DFT results

## HfTiZr2S8 (C222), +1.5% biaxial strain in the (100) plane
PET-OMat-S (machine-learned potential) results
cell volume per atom: 23.8 Å^3/atom

## Ga5AlN6 (R3), -0.8% uniaxial strain along [0001]
DFT (PBE) results
mean transverse strain ε_trans: 0.152 %

## LiCoO2 (P4/mmm)
r2SCAN meta-GGA results
remark: doubtful: it includes the strain energy of another functional's geometry
ΔE_f: -1.57 eV/atom
expt.: LiCoO2 (R-3m): formation enthalpy -679.6 kJ/mol, or -1.761 eV/atom (powder, 300 K)

## monoclinic ordered YTa0.5Nb0.5O4 (P2)
DFT (PBE) results
cell volume per atom: 12.5 Å^3/atom

## BiSbIBr5, sheet, in-plane ε_xx = ε_yy = +1.5%
HSE06@PBE results
calculated energy band gap: 3.13 eV

## monoclinic rubidium hydroxide (RbOH) (P2_1/m), +0.75% isotropic strain within the (010) plane
DFT (PBEsol) results
unit-cell parameter a: 4.181 Å
cell parameter along the b axis: 4.100 Å
unit-cell parameter c: 6.004 Å
ρ: 3.416 g/cm³
⟨d_NN⟩: 1.573 Å
expt.: unstrained RbOH (P21/m): density 3.203 g/cm³ (284 K)

## trigonal ordered InTe0.5Se0.25S0.25 (P3m1), P3m1 configuration, 12% heteroatomic pairs
DFT-LDA results
remark: doubtful: it includes the strain energy of another functional's geometry
relative energy taking the P3m1 atomic ordering with 25% unlike-species pairs as zero: -0.392 meV per atom

## Zn2PBr, sheet
PW91+SOC results
remark: doubtful
ionization energy: 4.25 eV

## orthorhombic Ga3P2As (Imm2)
r²SCAN+D3(BJ)-ATM results
cell volume per atom: 20.8 Å^3/atom

## monoclinic Pb3Hg2S5 (C2/m)
revTPSS results
remark: doubtful: it includes the strain energy of another functional's geometry
ΔE_f: -0.32 eV/atom

## rhombohedral BiGaO3 (R-3c)
revPBE results
cell volume per atom: 12.3 Å^3/atom

## CoAl2O4 (Fd-3m), +3.6% biaxial strain in the (001) plane
r2SCAN meta-GGA results
remark: without LO-TO splitting
highest optical phonon frequency at Γ: 751 cm⁻¹
expt.: unstrained CoAl2O4 (Fd-3m): highest zone-centre phonon 751 cm⁻¹ (powder, Raman)

## 2H-niobium disulphide (P6_3/mmc), 0.5 GPa
rev-vdW-DF2 results
N(E) within ~0.2 eV of E_F: 0.885 states/eV per atom

## monoclinic Mg5Zn2O7 (C2/m)
r²SCAN+D4 results
electron band mass: 0.34 m₀

## tetragonal AuIn (P4/mmm), relaxed from P4/mmm
DFT (PBEsol) results
elastic Debye temperature θ_D: 148.5 K

## cubic MnCrGa2 (Fm-3m), applied [110]–[001] shear of +2.25%
DFT (PBEsol) results
magnetic moment per atom: 1.05 μB/atom

## monoclinic ordered Ta0.5Nb0.5P (Pc), -1% isotropic strain within the (001) plane
PBE0 results
calculated energy band gap: 0.00 eV

## ZrMnC (I-4m2)
DFT (PBE) results
calculated energy band gap: 0.00 eV

## Sc6InN7 (Immm), at 12 GPa
DFT-LDA results
unit-cell parameter a: 3.112 Å
cell parameter along the b axis: 4.390 Å
unit-cell parameter c: 21.70 Å
ρ: 5.406 g/cm³
⟨d_NN⟩: 2.171 Å
minimum first-shell distance around N: 2.144 Å

## trigonal PbMg2Se3 (P-3m1)
DFT (PBE) results
unit-cell parameter a: 4.042 Å
unit-cell parameter c: 10.10 Å
ρ: 5.722 g/cm³
⟨d_NN⟩: 2.827 Å

## Al4TeSe2S (P3m1)
PBE+D3 results
cell volume per atom: 25.8 Å^3/atom

## β-trisilicon tetranitride, starting from the P63 structure
DFT (PBE) results
ρ: 3.128 g/cm³
⟨d_NN⟩: 1.745 Å
unit-cell parameter a: 7.665 Å
unit-cell parameter c: 2.927 Å
closest interatomic contact involving silicon: 1.743 Å
expt.: density 3.187 g/cm³ (β, X-ray density), a = 7.61, c = 2.92 Å (β)

## monoclinic Cd6Se5Te (Cm), -1.6% isotropic strain within the (100) plane
DFT-LDA results
remark: doubtful: the gap is so narrow that the bands may be inverted
electron band mass: 0.04 m₀

## ZnSO4 (F-43m), at 3 GPa
DFT (PBEsol) results
calculated energy band gap: 4.85 eV